Computed values

tetragonal BeCuAgGeS4 (I-4) was studied in DFT-HSE06, where its calculated bandgap equals 1.7 eV.
Within HSE06+D3(BJ), monoclinic As4Te4SeS (P2/m) is found to have a calculated bandgap of 0.7 eV.
tetragonal ordered Sn0.25Si0.75 (P-4m2) (ε_[100] = +1.5%, uniaxial) was studied in DFT-r2SCAN, where its calculated bandgap equals 0.4 eV.
Within DFT-HSE06, cubic ZnCo3N (Pm-3m) is found to have a calculated bandgap of 0.0 eV.
CdSn2O2Br2 (C2/m) was studied in DFT-HSE06, where its calculated bandgap equals 2.8 eV.
tetragonal Ir2ZnSi (P4/mmm) was studied in HISS+SOC, where its calculated bandgap equals 0.0 eV.
hexagonal SrZnOTe (P6_3mc) was studied in DFT-HSE06, where its calculated bandgap equals 2.9 eV.
trigonal KMgAsCl6 (P312) was studied in B3PW91, where its calculated bandgap equals 4.9 eV.
cubic TiPdZnIn (F-43m) was studied in DFT-HSE06, where its calculated bandgap equals 0.0 eV.
Cs3RbAu2P2 (Pm) (+3% biaxial strain in the (001) plane) was studied in r²SCAN+SOC, where its calculated bandgap equals 1.0 eV.
monoclinic Na2CdSSe (Cm) was studied in DD-PBE0, where its calculated bandgap equals 2.2 eV.
monoclinic Sr2CaPbTe4 (P2/m) was studied in evGW@r²SCAN, where its calculated bandgap equals 3.2 eV.
monoclinic Sc3In3AlGaN8 (P2/m) was studied in r²SCAN+D3(BJ), where its calculated bandgap equals 1.9 eV.
Within r²SCAN+SOC, orthorhombic AgAuSn8 (C222) is found to have a calculated bandgap of 0.0 eV.
Within r²SCAN+SOC, orthorhombic Zr2TaNbGe2 (Immm) (biaxially strained by +3% in the (001) plane) is found to have a calculated bandgap of 0.0 eV.
Within DD-RSH-CAM, KLiO (Cmce) (+2.25% shear strain between [100] and [010]) is found to have a calculated bandgap of 6.2 eV.
KHI2 (I4/mcm) (+3% biaxial strain in the (001) plane) was studied in DFT-HSE06, where its calculated bandgap equals 4.6 eV.
Within B3LYP, hexagonal PtS2 (P6_3mc) is found to have a calculated bandgap of 1.9 eV. As measured, PtS2 (P-3m1) has a band gap of 0.7 eV (powder, quoted from Hulliger).
Within optB88-vdW, triclinic In2Si2S3O3 (P1) is found to have a calculated bandgap of 1.6 eV.
monoclinic Hg2MgZn3S6 (Cm) (shear strain of +2.25% between the [001] and [010] directions) was studied in DFT-HSE06, where its calculated bandgap equals 1.8 eV.
tetragonal CsPb2F5 (I4/mmm) (ε_[100] = -1.6%, uniaxial) was studied in WC, where its calculated bandgap equals 3.5 eV.
Within BEEF-vdW, cubic Rb3PSe4 (I-43m) (at the lattice parameters of Rb3SbSe4) is found to have a calculated bandgap of 1.7 eV.
Within rVV10, tetragonal Bi2OS2 (P4/nmm) (+3% biaxial strain parallel to (001), zero out-of-plane strain) is found to have a calculated bandgap of 0.9 eV. Experimentally, unstrained Bi2OS2 (tetragonal layered, CeOBiS2 type, P4/nmm) has a band gap of 0.99 eV (powder, diffuse reflectance).
Within rev-vdW-DF2, Y3AsS2 (P-3m1) (on the lattice of Sc3AsS2) is found to have a calculated bandgap of 0.0 eV.